When KTi(CN2)2 (#164) (double counting: fixed, bands: r2scan, kelvin: 600) is calculated with r²SCAN+DMFT at 600 K with a fixed double counting, paramagnetic, the largest screened local moment along one axis from paramagnetic DMFT is 0.95 μB and the maximum instantaneous local moment along a single axis (DMFT) is 1.45 μB.

We ran the RPA on formation and cohesion (on r²SCAN's orbitals) on Zr2TiO6 (C2/c) and found that its cohesive energy in the random-phase approximation is 6.93 eV per atom.

We ran r²SCAN+U on NiSc2O4 (#14) and found that its computed band gap is 3.99 eV.

When HfTa2W4 (#166) is calculated with DFT-r2SCAN, the volume is 17.9 Å³ per atom.

When TlGeSe (R-3m) is calculated with r²SCAN+rVV10, the bulk modulus B0 is 34 GPa.

We ran DFT-r2SCAN on ScOsO4 (P21/c) and found that its volume is 11.2 Å³ per atom.

When a (001)-oriented scheelite-type ScPO4 surface is calculated with DFT-r2SCAN, the valence band maximum below the vacuum level is 7.99 eV.

We ran DFT-r2SCAN on SrY3HfN5 (#11) and found that its heat of formation is -1.81 eV per atom.

We ran DFT-HSE06 on Hf2TaO4H4 (P21/m) and found that its computed band gap is 0.00 eV.

When TiWSn2 (P-1) is calculated with DFT-r2SCAN (remark: the magnetic order is undecided), the magnetization M is 0.01 μB/atom.

We ran r²SCAN+rVV10 on Be4As2S (P-4m2) and found that its rigidity modulus is 67 GPa and its modulus of elasticity is 161 GPa.

We ran DFT-r2SCAN on a (10-14)-oriented NaTi(CN2)2 surface (#166) and found that its valence band maximum below the vacuum level is 4.09 eV.

We ran DFT-r2SCAN on FeF4 (#18) and found that its mass density is 3.58 g/cc, its energy above the lowest-energy combination of other phases is 5 meV atom⁻¹ and its E_coh is 3.82 eV per atom.

When Ti7Ge (#40) is calculated with DFT-r2SCAN, the heat of formation is -0.21 eV per atom.

We ran DFT-PBEsol on a (100)-oriented Cu2Sb-type MnAlGe surface (#129) and found that its work function is 4.61 eV.

We ran r²SCAN+rVV10 on ZnAl2SnO6 (P21) and found that its volume is 10.2 Å³ per atom.

We ran DFT-r2SCAN on K3DyF6 (#164) and found that its bulk modulus B0 is 44 GPa.

We ran r²SCAN+rVV10 on Ni2GeTe5 (#164) and found that its heat of formation is -0.18 eV per atom.

We ran DFT-r2SCAN on Fe6Zn (#166) and found that its magnetization M is 2.28 μB/atom.

We ran r²SCANh on MnRuIrBe (#99) (remark: the magnetic order is undecided) and found that its magnetization M is 0.66 μB/atom.

When Zn2In2Se5 (C2) is calculated with r²SCAN+rVV10, the volume is 25.9 Å³ per atom.

When Re2RuZn2P3 (#10) is calculated with r²SCAN+rVV10, the magnetization M is 0.00 μB/atom.

We ran r²SCAN+rVV10 on CaBiO(PO4) (#14) and found that its magnetization M is 0.00 μB/atom.

Measurements on BaO (Fm-3m) find an electronic permittivity of 3.83. When BaO (F-43m) is calculated with DFT-r2SCAN, the r2SCAN high-frequency relative permittivity is 3.54.